First-principles data

When a 2D sheet of BiSbSe3 (+2% uniaxial strain along the shortest lattice vector) is calculated with HSE06@PBE, the theoretical minimum direct band gap is 1.455 eV.

When MgGeN2 [P3m1, No. 156] (+3% [0001] uniaxial strain, lateral dimensions fixed) is calculated with DFT-r2SCAN, the theoretical minimum direct band gap is 0.524 eV. Experiment gives MgGeN2 (Pna21) a band gap of 4.28 eV (film, optical transmittance).